PBE+D3(BJ) gives HfGe2TiO8 (Pmm2) (+2% [010] uniaxial strain) a volume of 11.3 Å³/atom.
PBEsol predicts that CoPt3Cu3 (Imm2) (biaxial ε∥ = +0.75%, (001) plane) has a lattice constant a of 2.684 Å, a lattice constant b of 3.711 Å, a lattice constant c of 18.46 Å, a density of 15.08 g/cm³, a mean distance to the nearest neighbour of 2.494 Å and a shortest distance from Co to its first shell of neighbours of 2.464 Å.
LDA predicts that ScGa2AlO6 (R3) has a hole mass (harmonic mean over directions) of 2.071 m_e.
vdW-DF-cx gives double perovskite Ba2NiMoO6 (remark: not the ground state) a largest spin moment on one atom of 1.551 μB. As measured, it has an ordered moment of 2.04 μB (for Ni, neutron powder diffraction).
HSE06@PBE gives Ga3AlP4 (Pmm2) (under uniaxial strain of -3% in the [001] direction, other dimensions fixed) a computed smallest direct gap of 2.062 eV.
PBE+D3 gives Ag2PbSnSe4 (I-4) a mean electron effective mass of 0.40 m_e.
GW (G₀W₀@LDA) predicts that rock-salt NaBr (Fm-3m) has a computed band gap of 6.52 eV. Experiment gives NaBr (Fm-3m) a band gap of 7.5 eV (NaCl structure, approximate value).
PBE gives lithium metaantimonate (R-3) (biaxial ε∥ = -4.5%, (11-20) plane) a mean electron effective mass of 0.43 m_e.